Simulation summary

Calculations on Cd3Zn5S5Se3 [Cm] (-0.8% uniaxial strain along [010]) with Stillinger-Weber (force field) yield a volume of 23 Å³ per atom.
With PET-MAD-S 1.6 (machine-learned potential), we obtain for CSi [P3m1] a volume of 10 Å³ per atom. In experiments on CSi (24-layer polytype, R3m), the volume is 10.37 Å³/atom (diffraction).
With GGA-PBE, we obtain for ordered ZnS<sub>0.6</sub>Se<sub>0.4</sub> [R3m] (under uniaxial strain of +2% in the [1-100] direction) a volume of 22 Å³ per atom.
Calculations on CdS<sub>4</sub>Se<sub>2</sub>Zn<sub>5</sub> [P3m1] with GGA-PBE yield a volume of 22 Å³ per atom.
Calculations on GaGe<sub>2</sub>SbSe<sub>5</sub> [P3m1] with LDA yield a volume of 22 Å³ per atom.
Calculations on BF<sub>4</sub>InTe [F-43m] with GGA-PBE yield a volume of 16 Å³ per atom.
With rigid-ion Morse (force field), we obtain for ordered Mg<sub>0.5</sub>Zn<sub>0.5</sub>O [P3m1] a volume of 12 Å³ per atom.
With MACE-MPA-0 (machine-learned potential), we obtain for HfO<sub>6</sub>Pb<sub>2</sub>Zr [P4mm] (biaxially strained by -0.5% in the (001) plane) a volume of 15 Å³ per atom.
Calculations on AsCo<sub>2</sub> [P4/nmm] with PET-OMat-S (machine-learned potential) yield a volume of 12 Å³ per atom. Measurements on AsCo2 (P-62m) find a volume of 12.40 Å³/atom (diffraction).
With MACE-MPA-0 (machine-learned potential), we obtain for N<sub>6</sub>Nb<sub>5</sub>Zr [C2/m] a volume of 11 Å³ per atom.
With GGA-PBE, we obtain for double perovskite MgO<sub>6</sub>Sr<sub>2</sub>W [I4/m] a volume of 13 Å³ per atom.
With PET-MAD-S 1.6 (machine-learned potential), we obtain for AsCa<sub>2</sub>H [P-6m2] (pressurized to 6 GPa) a volume of 25 Å³ per atom.
With PET-MAD-S 1.6 (machine-learned potential), we obtain for NbO<sub>8</sub>TaY<sub>2</sub> [P-4m2] (biaxially strained by -1% in the (100) plane) a volume of 15 Å³ per atom.
With SevenNet-l3i5 (machine-learned potential), we obtain for AlHO<sub>2</sub> [Pa-3] (under uniaxial strain of +1.6% in the [001] direction) a volume of 7 Å³ per atom. When unstrained AlHO2 (Pnma) is measured, the volume is 7.38 Å³/atom (diffraction).
With GGA-PBE, we obtain for ordered In<sub>0.5</sub>Al<sub>0.5</sub>N [Cm] (under uniaxial strain of +2.4% in the [010] direction) a volume of 13 Å³ per atom.
Calculations on ordered Mg<sub>0.25</sub>Zn<sub>0.75</sub>S [Pm-3m] (pressurized to 5 GPa) with SevenNet-0 (machine-learned potential) yield a volume of 16 Å³ per atom.
Calculations on TaTe2 [R-3m] (-1.5% uniaxial strain along [11-20]) with PBE+D3(BJ) yield a volume of 26 Å³ per atom. As measured, unstrained TaTe2 (C2/m) has a volume of 26.32 Å³/atom (diffraction).
With vdW-DF-C09, we obtain for ordered In<sub>0.5</sub>Ga<sub>0.5</sub>Te [I222] (biaxially strained by -4.5% in the (001) plane) a volume of 28 Å³ per atom.
With RPBE+D3, we obtain for GaSe [F-43m] a volume of 29 Å³ per atom. Experiment gives GaSe (P63/mmc) a volume of 24.24 Å³/atom (diffraction).
Calculations on GaInO<sub>3</sub> [R-3] (biaxially strained by +0.5% in the (0001) plane) with GGA-PBEsol yield a volume of 11 Å³ per atom. Experimentally, unstrained GaInO3 (P63/mmc) has a volume of 11.42 Å³/atom (diffraction).
With PET-OMAD-S (machine-learned potential), we obtain for ordered Sc<sub>0.8</sub>In<sub>0.2</sub>N [R-3m] (under uniaxial strain of +0.5% in the [11-20] direction) a volume of 11 Å³ per atom.
With GGA-PBE, we obtain for KYS2 [R-3m] (-3% biaxial strain in the (0001) plane) a volume of 25 Å³ per atom. In experiments on unstrained KYS2 (R-3m), the volume is 25.54 Å³/atom (293 K, diffraction).
With GGA-PBE, we obtain for CrO<sub>8</sub>V<sub>3</sub> [C2/m] (biaxially strained by +1.5% in the (100) plane) a volume of 10 Å³ per atom.
Calculations on 2H-AlCuO<sub>2</sub> [P6<sub>3</sub>/mmc] with PET-MAD-S 1.6 (machine-learned potential) yield a volume of 10 Å³ per atom. In the lab, it shows a volume of 9.99 Å³/atom (diffraction).